First-principles data

Calculations on Fe3 Pt5 in Pm, No. 6 with DFT-r2SCAN yield a magnetization M of 1.35 μB per atom.
Calculations on B2 Co1 Mn1 P2 in Pm, No. 6 with DFT-PBE yield a magnetization M of 0.20 μB per atom.
With DFT-PBE, we obtain for Al4 Au1 Ge2 Nd1 in R-3m, No. 166 a magnetization M of 0.44 μB per atom. Experimentally, it has a saturation moment per atom of 0.1762 μB (single crystal, in a saturating field, along c, 1.8 K, magnetisation at 7 T).
With DFT-r2SCAN, we obtain for Al3 Co1 Ni2 in P4/mmm, No. 123 (+2% biaxial strain in the (001) plane, other dimensions held) a magnetization M of 0.11 μB per atom.